Calculated properties

tetragonal Zr₂AsN (P4/mmm, #123) | r²SCAN | atomic volume: 16.5 A^3/atom
CsCl-type ruthenium aluminide | PBEsol | electronic DOS in a window of about ±0.4 eV centered on the Fermi energy: 0.761 states/eV per atom
α-Y₂NCl₃, neutral point defect V_Cl (8-fold site), 24-atom cell | HSE06 (remark: doubtful) | theoretical widest DOS gap near the Fermi level E_F: 2.784 eV | total magnetic moment per cell: 0.500 μ_B | largest atomic spin magnetic moment: 0.049 μ_B
tetragonal strontium manganese antimonide (SrMnSb₂) (P4/nmm, #129), point defect Sn_Sb (8-fold site), 1 in 16 | PBEsol (remark: not the ground state; doubtful) | substitution energy: 0.39 eV
Ge2Bi2S2Te3 (R3m), neutral S-on-Te antisite (next to 6 Bi), 36-atom cell, from the pure elements | r²SCAN+rVV10 | ΔE_f: -0.41 eV
tetragonal ScTiCu₄Al₂ intermetallic (I4₁/amd, #141), (110)-oriented surface, 10.7 Å film | r²SCAN | surface energy γ: 1.83 J m-2
W3VS6Se2 (Imm2) | TM | electronic DOS in a window of about ±0.4 eV centered on the Fermi energy: 0.315 states/eV per atom
orthorhombic Co₂NiCuAl₄ intermetallic (Pmm2, #25), point defect Pt_Co (site 2 of 2), 1 in 8 | PBEsol | electronic DOS in a window of about ±0.4 eV centered on the Fermi energy: 0.415 states/eV per atom
scheelite-type BaWO4 (I41/a), Mg substituting for W, 12.5% Mg | PBEsol | total magnetic moment per cell: 4 μ_B | largest atomic spin magnetic moment: 0.780 μ_B
corundum-type gallium oxide, point defect H_O, 1 in 24 | PBEsol | substitution energy: 5.28 eV
Hf2SnS4Se2 (Cm), sheet, 2 layers | sX-LDA | theoretical band gap: 1.04 eV
orthorhombic lead iron hafnium oxide (PbFe₂HfO₆) (Amm2, #38) | PBEsol (remark: not the ground state) | bulk modulus: 62 GPa
tetragonal terbium nickel germanide (TbNi₂Ge₂) (I4/mmm, #139), (100)-oriented surface, 8.0 Å film | PBEsol | mean nearest-neighbor separation: 2.425 Å | film thickness (nucleus to nucleus): 6.556 Å | minimum interatomic distance: 2.295 Å
scheelite scandium vanadate, point defect Pb_V, 25% Pb | LDA (remark: doubtful) | total magnetic moment per cell: 0.000 μ_B | largest atomic spin magnetic moment: 0.000 μ_B
GeSb2Te4 (R3m) | HSE06 | theoretical direct band gap: 0.465 eV
Nb2CuZn3 (P63/mmc) | r²SCAN | electronic DOS in a window of about ±0.4 eV centered on the Fermi energy: 0.808 states/eV per atom
rhombohedral Co₄NiCu₃ intermetallic (R3̄m, #166), point defect Fe_Co (next to 6 Co and 6 Cu), 1 in 16 | r²SCAN | electronic DOS in a window of about ±0.4 eV centered on the Fermi energy: 0.807 states/eV per atom | DOS spin polarization near E_F: -67.16 % | total magnetic moment per cell: 31.54 μ_B | largest atomic spin magnetic moment: 2.887 μ_B
trigonal barium cobalt fluoride (BaCo₂F₆) (P3̄1m, #162), point defect Mn_Co, 1 in 6 | r²SCAN | lattice parameter a: 5.425 Å | lattice parameter c: 5.562 Å | average nearest-neighbor distance at the 6-coordinate dopant site: 2.116 Å | change in cell volume per atom: 0.789 %
orthorhombic InAl₃Rh₂Ir₂Fe₄Hf₄ (Fmm2, #42) | HSE12 | atomic volume: 14.8 A^3/atom
hexagonal strontium platinum germanide (SrPt₂Ge) (P6₃/mmc, #194), (101̄0)-oriented surface, 3.8 Å film | PBEsol | surface energy γ: 1.58 J m-2
monoclinic gallium aluminum nitride (Ga₂AlN₃) (Pm, #6), point defect In_Al (site 2 of 2), 1 in 8 | HSE12 | theoretical widest DOS gap near the Fermi level E_F: 3.868 eV | theoretical occupied-unoccupied gap: 3.868 eV [lab value: Ga2AlN3 (alloy, P63mc): band gap 4.09 eV (film, photoluminescence peak)]
tetragonal hafnium tantalum niobium carbide (Hf₂TaNbC₄) (I4/mmm, #139), neutral point defect Nᵢ, 32-atom cell, from the pure elements | HSE06 (remark: doubtful: it includes the strain energy of another functional's geometry) | ΔE_f: 3.70 eV
tetragonal NbZn₂Al intermetallic (P4/mmm, #123), neutral point defect V_Nb, 32-atom cell | r²SCAN | mean radial shift ⟨Δr⟩ of the defect's first neighbours (negative if inward): -0.057 Å | largest displacement of a host atom: 0.083 Å
orthorhombic PtZn₇Ag intermetallic (Fmm2, #42) | r²SCAN | electronic DOS in a window of about ±0.4 eV centered on the Fermi energy: 0.234 states/eV per atom | mixing enthalpy with respect to I4/mmm PtZn₈ and I4/mmm PtAg₈: -17.77 meV atom⁻¹